Simulation summary

With PET-OMat-S+D3(BJ) (machine-learned potential), we obtain for Cs2AuCuTe2 (C2/m) a ΔH_f of -0.56 eV/atom.

Calculations on Ti2Au (I4/mmm) with PBEsol yield a ΔH_f of -0.37 eV/atom.

With PBEsol, we obtain for In3AsSb2 (F222) a density of states within about 0.4 eV of the Fermi energy of 0.415 states/eV per atom.

Calculations on D019 Ti3Sn (P63/mmc) with LDA (remark: doubtful: it includes the strain energy of another functional's geometry) yield a ΔH_f of -0.34 eV/atom.

Calculations on V2Ru3Ir3 (R-3m) (1 + 1 superlattice) with MACE-MPA-0 (machine-learned potential) yield a G_VRH of 179.0 GPa, a modulus of elasticity (Hill average) of 449.8 GPa, an isotropic Poisson ratio (VRH) of 0.257, a longitudinal wave velocity of the polycrystalline aggregate of 6.136 km s⁻¹, a polycrystalline transverse sound velocity of 3.512 km s⁻¹ and a Debye temperature derived from elastic moduli of 481.5 K.

With r2SCAN+D3(BJ), we obtain for an isolated sheet of InGaSSe2 (two monolayers stacked with a 180° twist, selenium above gallium) an interlayer binding energy of the bilayer of 0.271 J/m^2.

Calculations on A15 niobium-tin with r2SCAN+D3(BJ)-ATM yield a ΔH_f of -0.24 eV/atom. Measurements on NbSn0.3333 (alloy, Pm-3n) find a formation enthalpy of -21.59 kJ/mol (298 K, Knudsen effusion mass spectrometry at high temperature).

With r2SCAN, we obtain for Ag2ZnCdInGa (Pm) (m/n superlattice, m = 2, n = 2) (remark: doubtful: the cells may differ in a second way, such as a distortion that only some of them made, so their differences needn't come from the stated change) a volume per atom of 18.8 A^3/atom.

With PET-OMAD-S (machine-learned potential), we obtain for RbScSeS (Pm) (1 + 1 superlattice) a bulk elastic modulus of 45 GPa.

Calculations on Ca2MgBeSb2H2 (P3m1) (1 + 1 superlattice) with r2SCAN yield a reciprocal of the direction-averaged inverse hole effective mass of 0.352 m_e.

With PBEsol, we obtain for AlYAg2 (Fm-3m) a volume per atom of 19.1 A^3/atom.

Calculations on La2SeSF2 (P4mm) (m/n superlattice, m = 1, n = 1) with RPA@r2SCAN yield a ΔH_f of -3.28 eV/atom.

Calculations on CsRbAgCuTe2 (P-6m2) (m/n superlattice, m = 2, n = 2) with PBEsol yield an average electron effective mass of 0.07 m_e.

Calculations on MoWCr2Ni2 (Pmma) (m/n superlattice, m = 2, n = 2) with PET-OMat-S (machine-learned potential) yield a volume per atom of 12.6 A^3/atom.

Calculations on CsKCeI5Br (Cm) (1 + 1 superlattice) with LAK (remark: doubtful: it includes the strain energy of another functional's geometry) yield a ΔH_f of -1.78 eV/atom.

Calculations on Pt2Pd2Ni2AlGa (Pmmm) (m/n superlattice, m = 2, n = 2) with r2SCAN (remark: doubtful) yield a volume per atom of 13.5 A^3/atom.

Calculations on TiNbPd4Al2 (P-3m1) (m/n superlattice, m = 2, n = 2) with LDA yield a density of states within about 0.4 eV of the Fermi energy of 0.638 states/eV per atom.

With r2SCAN, we obtain for NbSnAs (P4/nmm) a calculated VBM–CBM gap of 0.00 eV.

Calculations on BaAg2Al (Cmcm) with r2SCAN yield a ΔH_f of -0.21 eV/atom.

With PBEsol, we obtain for MgZr2In (P4/mmm) a density of states within about 0.4 eV of the Fermi energy of 0.829 states/eV per atom.

Calculations on LaYTa2O8 (Cm) (m/n superlattice, m = 2, n = 2) with HSE06 yield a calculated VBM–CBM gap of 4.93 eV.

Calculations on AgAu (Pmma) (m/n superlattice, m = 1, n = 1) with r2SCAN yield a volume per atom of 17.4 A^3/atom.

With PBEsol, we obtain for Ca2Ni3CuSiGe (P3m1) (m/n superlattice, m = 2, n = 2) a calculated VBM–CBM gap of 0.00 eV.

Calculations on TmPdSb (F-43m) with HSE12 (remark: doubtful: the run may have ended in a false, metastable or unconverged electronic or spin state) yield a density of states within about 0.4 eV of the Fermi energy of 1.419 states/eV per atom, a spin polarisation near the Fermi level of -93.32 % and a maximum site-projected spin moment of 1.847 μB.

Calculations on NbPd2 (Immm) with SevenNet-l3i5 (machine-learned potential) yield a ΔH_f of -0.42 eV/atom.

With HSE06, we obtain for YLuLa6O2 (Pmma) (2 + 2 superlattice) a density of states within about 0.4 eV of the Fermi energy of 0.746 states/eV per atom.

Calculations on TiNi2Al2 (R3m) with MACE-MPA-0 (machine-learned potential) yield a stiffness matrix element C44 of 34.29 GPa, a highest Γ-point phonon frequency of the simulation cell of 302.9 1/cm, an isotropic Poisson ratio (VRH) of 0.390, a longitudinal wave velocity of the polycrystalline aggregate of 5.350 km s⁻¹, a polycrystalline transverse sound velocity of 2.269 km s⁻¹ and a Debye temperature derived from elastic moduli of 321.8 K.

With OFR2, we obtain for MnPtNi6 (P4/mmm) (m/n superlattice, m = 2, n = 2) (remark: doubtful: it includes the strain energy of another functional's geometry) a ΔH_f of -0.10 eV/atom.

With PET-MAD-S 1.6 (machine-learned potential), we obtain for Ba2LiCuAs2 (Amm2) (m/n superlattice, m = 2, n = 2) a volume per atom of 30.2 A^3/atom.

Calculations on MoWFe6 (Amm2) (1 + 1 superlattice) with PET-OMat-S (machine-learned potential) yield a G_VRH of 71.75 GPa, a modulus of elasticity (Hill average) of 190.4 GPa, a highest Γ-point phonon frequency of the simulation cell of 275.9 1/cm, an isotropic Poisson ratio (VRH) of 0.327, a longitudinal wave velocity of the polycrystalline aggregate of 5.215 km s⁻¹ and a polycrystalline transverse sound velocity of 2.644 km s⁻¹.

With BLYP+SOC, we obtain for BaSrMgZnN (Pmmm) (1 + 1 superlattice) a calculated VBM–CBM gap of 0.00 eV.

With PBEsol+DMFT, we obtain for ZrRu2Si2 (I4/mmm) a calculated VBM–CBM gap of 0.00 eV.